First-principles data

Crystal, Symmetry, Theory, Remark, E_form [eV atom⁻¹], measured
NbSTe, "R3m, #160", PET-OMat-S (machine-learned potential), doubtful: it includes the strain energy of another functional's geometry, -0.71, -
ordered NiGe0.625Si0.375, "Pm, #6", DFT-r2SCAN, -, -0.33, -
LaLuAl2O6, "Imm2, #44", DFT-PBEsol, -, -3.40, -
PtPd3Ge2Si2, "Pm, #6", MACE-MPA-0 (machine-learned potential), -, -0.52, -
ordered InP0.5Sb0.5, "R3m, #160", DFT-PBE, doubtful: it includes the strain energy of another functional's geometry, -0.10, -
Nb4C3N, "P-6m2, #187", MACE-MPA-0 (machine-learned potential), -, -0.40, -
Ti3CN2, I4/mmm, DFT (LDA), doubtful: it includes the strain energy of another functional's geometry, -1.80, -
Co3Ge2, "P-6m2, #187", DFT-PBEsol, -, -0.17, -
Ca4AsSbO, "I4mm, #107", DFT-PBE, doubtful: it includes the strain energy of another functional's geometry, -1.68, -
AuSn2, "I4/mmm, #139", DFT-PBEsol, -, -0.10, AuSn2 (Pbca): formation enthalpy = -42.5 kJ/mol (by solution calorimetry)
LuTaO4, "I41/amd, #141", DFT-PBE, -, -3.17, -
Li3NbTe4, "P-43m, #215", DFT-PBE, -, -0.75, -
corundum-type In2O3, R-3c, DFT-r2SCAN, doubtful: it includes the strain energy of another functional's geometry, -1.85, "formation enthalpy = -925.92 kJ/mol (α, 298 K)"
MgZn2Al2Si3N8, Pm, DFT (LDA), -, -1.26, -
Sn3Ge3Se3Te2S, "Amm2, #38", PET-OMAD-S (machine-learned potential), -, -0.26, -
Ge2BiSbTeSe4, "Cm, #8", DFT-PBEsol, -, -0.20, -